- La₆Zr₃N₁₀ (C2/m): DFT-r2SCAN enthalpy of formation -1.59 eV/atom
- NaTa₇Nb₂C₉ (P4/mmm): DFT-r2SCAN enthalpy of formation -0.58 eV/atom
- Y4RhPd15 (P4/mmm): DFT-r2SCAN enthalpy of formation -0.67 eV/atom
- Y₁₆PdGa₁₅O₄₈ (P1̄): r2SCANh enthalpy of formation -2.97 eV/atom
- Be₃TeSe₂ (Cmc2₁): r2SCAN+rVV10 enthalpy of formation -0.75 eV/atom
- Be₂BPN₄ (P2₁/c): DFT-r2SCAN enthalpy of formation -1.13 eV/atom
- Nb₃C₂ (Fddd): DFT-r2SCAN enthalpy of formation -0.63 eV/atom
- ordered Mg₀.₇₅Cd₀.₂₅VF₄ (Immm): r2SCAN+U enthalpy of formation -3.24 eV/atom
- W₃Rh₂SiC (Fd3̄m): DFT-r2SCAN enthalpy of formation -0.22 eV/atom
- Ni₃Sn₈ (P4/mmm): DFT-r2SCAN enthalpy of formation -0.07 eV/atom
- Ba4Rh6O19 (I23): DFT-r2SCAN enthalpy of formation -1.46 eV/atom
- Th₄Mg₃Si₂ (Amm2): DFT-r2SCAN enthalpy of formation -0.20 eV/atom
- Ni₄Ga₃Ge₄ (R3̄): DFT-r2SCAN enthalpy of formation -0.23 eV/atom
- Ba₂ZnHfO₅ (Imma): DFT-r2SCAN enthalpy of formation -3.00 eV/atom
- orthorhombic lanthanum manganite: DFT-HSE06 enthalpy of formation -2.81 eV/atom [experiment: formation enthalpy -1425 kJ/mol (298.15 K, experimental standard enthalpy)]
- Cu₃MoAsSe₃ (Cmc2₁): DFT-r2SCAN enthalpy of formation -0.33 eV/atom